Sn4Ge [I4/m, tetragonal]; HSEsol; calculated bandgap energy: 0.0 eV
Sn3Pb2Si3 [P3m1, trigonal], +1% biaxial strain in the (10-10) plane, other dimensions held; rSCAN; calculated bandgap energy: 0.0 eV
AgCuTl2S4 [I-42m], +3.6% biaxial strain in the (001) plane, other dimensions held; DFT-PBEsol; calculated bandgap energy: 0.0 eV
AgPbBr3 [Pm, monoclinic], +2.4% biaxial strain in the (001) plane, other dimensions held; hybrid DFT (HSE06); calculated bandgap energy: 3.4 eV
MoN2 [P63/mmc], +1.6% uniaxial strain along [1-100]; DFT (LDA); calculated bandgap energy: 1.1 eV
emplectite CuBiS2, at 3 GPa; r2SCAN+D3(BJ)-ATM; calculated bandgap energy: 0.7 eV; vs experiment: CuBiS2 (Pnma) at ambient pressure: band gap 1.65 eV
silver metasilicate [P21/c, monoclinic]; hybrid DFT (HSE06); calculated bandgap energy: 1.8 eV
Al2NP [Pmc21]; DFT-PBEsol; calculated bandgap energy: 0.5 eV
NaRbK2OI2 [I4mm, tetragonal]; r2SCAN+D3(BJ); calculated bandgap energy: 1.8 eV
In4AlSb5 [I-4]; hybrid DFT (HSE06); calculated bandgap energy: 0.7 eV
titanium dioxide [C2/m, monoclinic], on the lattice of HfO2; hybrid DFT (HSE06); calculated bandgap energy: 3.5 eV; vs experiment: unstrained TiO2 (phase not stated): band gap 3.2 eV (pure)
Cd2SiS4 [I-42m, tetragonal]; hybrid DFT (HSE06); calculated bandgap energy: 3.2 eV
CaAuSi [Pmma, orthorhombic]; DFT (LDA); calculated bandgap energy: 0.0 eV
KAlSeTe [I212121]; hybrid DFT (HSE06); calculated bandgap energy: 3.4 eV
MgAl2S4 [R-3m]; HSE06+D3(BJ); calculated bandgap energy: 3.1 eV; vs experiment: MgAl2S4 (Pnma): band gap 4.33 eV (single crystal, 13 K, optical absorption)
HgCd4Se5 [R3m, rhombohedral]; DFT (r2SCAN); calculated bandgap energy: 0.5 eV